## Fe9Co7 (#221), (110)-oriented surface
r²SCAN results
remark: on the Fe5Co3 side of (110), with the saddle 0.04 eV below the gas
activation barrier E_a for dissociative adsorption of H2O(g) calculated with the r2SCAN functional: 0.00 eV

## RbAs (#19)
r²SCAN results
computed smallest direct gap: 0.91 eV

## La15InSi24O72 (P1)
r²SCAN results
net magnetization: 0.00 μ_B/atom

## K2LiGaAs2 (Cmce)
r2SCAN+rVV10 results
ΔE_f: -0.73 eV per atom

## Ti3P-type Ta3Si
r2SCAN+rVV10 results
cell volume per atom: 16.7 Å3/atom

## HfZr2O (#52), (001)-oriented surface
r2SCAN+rVV10 results
E_vac − E_F: 3.11 eV

## In2SnTe (I-42d)
the study of doping limits (r2SCAN+rVV10, against HSE06's band edges) results
E_pin(p-type) − E_VBM: 0.09 eV
depth of the n-type pinning level below the bottom of the conduction band: -0.421 eV

## Sr16Sc15GaO40 (#8)
r²SCAN results
density: 4.48 g/cm3
energy relative to the most stable decomposition products: 82 meV atom⁻¹
E_coh: 6.21 eV per atom

## LaCoGe (#129), (001)-oriented surface
r²SCAN results
r²SCAN adsorption energy of H: -0.013 eV
CO adsorption energy (r2SCAN): -0.90 eV
ΔE(H*) − ΔE(CO*) computed with r2SCAN: 0.88 eV

## As2Se3 (#166)
rev-vdW-DF2 results
ΔE_f: -0.12 eV per atom
measured: As2Se3 (P21/c): formation enthalpy -86.11 kJ/mol (powder, 298.15 K, fluorine combustion calorimetry)

## Tl2HgCl8 (#12)
HSE06 results
computed band-gap energy: 2.61 eV

## Ta2NbIr (#225)
r²SCAN results
incompressibility: 249 GPa